When trigonal CdMgSe2 (P3m1) is calculated with vdW-DF-C09 (remark: without LO-TO splitting), the highest phonon wavenumber at q = 0 (without LO–TO splitting) is 285 cm-1.

In experiments on unstrained SiC (F-43m), the volume is 10.35 Å³/atom (diffraction). When 3C-silicon carbide (F-43m) ((001) plane strained biaxially by +3%) is calculated with Tersoff (force field), the average volume per atom is 10.7 Å³/atom.

We ran PBE on orthorhombic NiRh2Lu2Ge5 (Ibam) and found that its highest spin magnetic moment among all atomic sites is 0.000 μB.

We ran PBEsol on tetragonal AlScN2 (P4/mmm) and found that its mh* (harmonic average over directions) is 0.270 m₀, its shear modulus (VRH average) is 178.0 GPa, its VRH Young's modulus is 423.3 GPa, its C11 is 487.6 GPa and its C12 is 63.97 GPa.

We ran PET-MAD-S 1.6 (machine-learned potential) on LiAg2Ga (Fm-3m) and found that its formation energy is -0.20 eV/atom.

When IrPtSi2 (Pmc21) is calculated with PET-MAD-S 1.6 (machine-learned potential), the average volume per atom is 14.7 Å³/atom.

We ran PET-OMat-S (machine-learned potential) on rhombohedral GaIn4P3As2 (R3m) and found that its average volume per atom is 26.6 Å³/atom.

Experiment gives RbC8 (Fddd) a formation enthalpy of -47.8 kJ/mol. We ran PET-MAD-S 1.6 (machine-learned potential) on RbC8 (P6/mmm) and found that its formation energy is -0.14 eV/atom.

When orthorhombic AlB7N8 (Cmm2) (under uniaxial strain of -3% in the [001] direction, other dimensions fixed) is calculated with GFN1-xTB (tight binding) (remark: doubtful), the mh* (harmonic average over directions) is 0.989 m₀.

We ran GW (G0W0@PBE) on CuAu-ordered AlGaAs2 (P-4m2) and found that its theoretical energy band gap is 1.35 eV.

When trigonal Ag5Co6Ru3 (P3m1) is calculated with SevenNet-0 (machine-learned potential), the formation energy is 0.25 eV/atom.

When trigonal WTaSe3Te (P3m1) is calculated with rev-vdW-DF2, the formation energy is -0.51 eV/atom.

When TiMoSi2 (Pmm2) (+1.5% biaxial strain in the (001) plane) is calculated with r2SCAN, the maximum first-shell Mo–neighbour separation r_max is 3.163 Å and the out-of-plane strain normal to (001) is -1.569 %.

Experiment gives GeO2 (rutile, P42/mnm) a band gap of 4.68 eV (10 K, optical absorption). We ran PBE0@PBE on GeO2 (C2/c) and found that its theoretical energy band gap is 6.01 eV.

We ran PBE+D3(BJ) on trigonal PtIrO4 (P-3m1) (remark: without LO-TO splitting) and found that its highest phonon wavenumber at q = 0 (without LO–TO splitting) is 571 cm-1.

When tetragonal SnZnAu2S4 (I-42m) is calculated with WC, the average volume per atom is 22.6 Å³/atom.

When hexagonal tungsten dinitride (P63/mmc) is calculated with PET-OMat-S (machine-learned potential), the lowest zone-centre optic mode frequency (negative when imaginary) is 124.5 cm-1.

We ran PBEsol on rhombohedral HfSc2SrO6 (R32) and found that its average volume per atom is 12.5 Å³/atom.

When rhombohedral Zn4CdS5 (R3m) is calculated with Stillinger-Weber (force field), the lowest zone-centre optic mode frequency (negative when imaginary) is 46.77 cm-1.

When Ga3AlIn2N6 (P31m) is calculated with PBE (remark: doubtful: it includes the strain energy of another functional's geometry), the formation energy is -0.53 eV/atom.

We ran PBEsol on monoclinic SnGe6Si (Cm) ((001) plane strained biaxially by -3%) and found that its maximum first-shell Sn–neighbour separation r_max is 2.577 Å and its out-of-plane strain normal to (001) is 2.106 %.

When delafossite AlAuO2 (R-3m) is calculated with SevenNet-0 (machine-learned potential), the C44 is 26.18 GPa, the polycrystalline Poisson's ratio ν (Hill average) is 0.354, the longitudinal wave speed cL in a polycrystal is 5.248 km s⁻¹, the polycrystalline transverse sound velocity is 2.492 km s⁻¹ and the elastic Debye temperature θD is 369.6 K.

When a sheet of GeSb2Se4 is calculated with PBE0@PBE, the theoretical minimum vertical band gap is 1.223 eV.

When monoclinic TiWTa2O8 (Pm) is calculated with PBE, the ρ is 8.628 g/cc, the average nearest-neighbor distance is 2.005 Å, the length of lattice vector a is 4.880 Å, the b-axis lattice constant is 2.909 Å, the length of lattice vector c is 9.785 Å and the angle β between the conventional lattice vectors a and c is 90.91 degrees.